With PBEsol, we obtain for Hf2NbTiO8 in P-42m, #111 (remark: doubtful: the run may have ended in a false, metastable or unconverged electronic or spin state) a density of states within about 0.4 eV of the Fermi level of 0.369 states/eV per atom and a largest spin moment on one atom of 0.000 μB.

With PET-OMAD-S+D3(BJ) (machine-learned potential), we obtain for WCrO6 in Pm a volume of 14.5 Å³ per atom.

Calculations on ordered Zr0.5Ti0.5N in P4/mmm, #123 with r2SCAN (remark: without LO-TO splitting) yield a highest zone-center phonon frequency of 565 cm⁻¹.

Calculations on CaPb2Zr3O9 in P4mm, #99 with MACE-MPA-0+D3(BJ) (machine-learned potential) yield a volume of 14.8 Å³ per atom.

With PET-MAD-S 1.6 (machine-learned potential), we obtain for CaMgPI in R3m, #160 a volume of 26.9 Å³ per atom.

Calculations on TiSi3O8 in C2/m, #12 with PBEsol yield a lattice constant a of 8.551 Å, a lattice constant b of 5.530 Å, a lattice constant c of 4.299 Å, a density of 4.250 g/cm³, a mean distance to the nearest neighbour of 1.790 Å and a β of the conventional cell of 90.79 °.

With PBEsol, we obtain for In2AlN3 in P3m1, #156 a volume of 13.7 Å³ per atom.

With PBE, we obtain for AuLiTe4 in P2/c, #13 a calculated smallest direct gap of 0.604 eV.

Calculations on MgZn2O3 in Cmc21, #36 (Cmc21 atomic arrangement with 44% mixed pairs) with MACE-MPA-0 (machine-learned potential) yield an energy relative to the Cmc21 order with 33% unlike pairs of -2.154 meV/atom.

Calculations on Si5Ge3Sn2 in R3m (-0.75% biaxial strain in the (0001) plane) with PBE yield a strain normal to the (0001) plane of 0.299 %.

With PBEsol, we obtain for PbSbS2Br in C2/m, #12 (-1% axial strain in the [100] direction) a volume of 27.5 Å³ per atom.

Calculations on CoNiGeSi in P4mm, #99 with PBE yield a mean Fermi velocity of 3.225 10⁵ m/s.

With rev-vdW-DF2, we obtain for mercury(I) bromide in I4/mmm, #139 (-0.8% axial strain in the [100] direction) (remark: doubtful) a hole mass (harmonic mean over directions) of 0.650 m_e.

With PBEsol+D3(BJ)-ATM+SOC, we obtain for a sheet of In2SeS a lowest optical phonon at the zone centre (negative if imaginary) of 38.45 cm⁻¹.

Calculations on Ge5Sn in P2/m, #10 with GFN1-xTB (tight binding) yield a volume of 25.5 Å³ per atom.

With PBEsol+D3, we obtain for wurtzite gallium(III) arsenide in P63mc, #186 (+2% isotropic strain within the (10-10) plane) an energy relative to the unstrained cell of 8.527 meV/atom and a mean in-plane stress, positive in tension of 2.906 GPa.

When unstrained WO3 (P21/c) is measured, the volume is 13.24 Å³/atom (diffraction). Calculations on cubic tungsten(VI) oxide (+2.4% isotropic strain within the (001) plane) with PBEsol yield a volume of 14.4 Å³ per atom.

Calculations on LiInO2 in R-3m with LDA yield a lowest optical phonon at the zone centre (negative if imaginary) of 118.7 cm⁻¹.

With SevenNet-0 (machine-learned potential), we obtain for GeScSbSe2Te2 in I-4m2 (+2.4% uniaxial strain along [001]) an energy relative to the unstrained cell of 3.777 meV/atom and a uniaxial stress, positive in tension of 1.680 GPa.

With PBEsol, we obtain for RhCu in Pmma, #51 (-1.2% axial strain in the [010] direction) a density of states within about 0.2 eV of the Fermi level of 1.337 states/eV per atom, a mean Fermi velocity of 2.514 10⁵ m/s, a spin polarisation near the Fermi level of -7.72 % and a largest spin moment on one atom of 0.588 μB.

With HSEsol, we obtain for a freestanding sheet of tin(IV) sulfide an electron affinity of 5.14 eV.

Calculations on Ta3VO10 in Pm (at 5 GPa) with r²SCANh yield a calculated band gap of 2.55 eV.

With PBE, we obtain for Cd2MnS2Se in P3m1, #156 (lattice fixed to that of Cd2ZnS2Se) a net magnetic moment of 0.83 μB per atom.

As measured, CdS (P63mc) has a = 4.14, c = 6.71 Å (hexagonal) and a density of 4.82 g/cm³ (greenockite, hexagonal). With PBEsol, we obtain for greenockite (cadmium sulphide) a lattice constant a of 4.130 Å, a lattice constant c of 6.721 Å, a density of 4.833 g/cm³ and a mean distance to the nearest neighbour of 2.525 Å.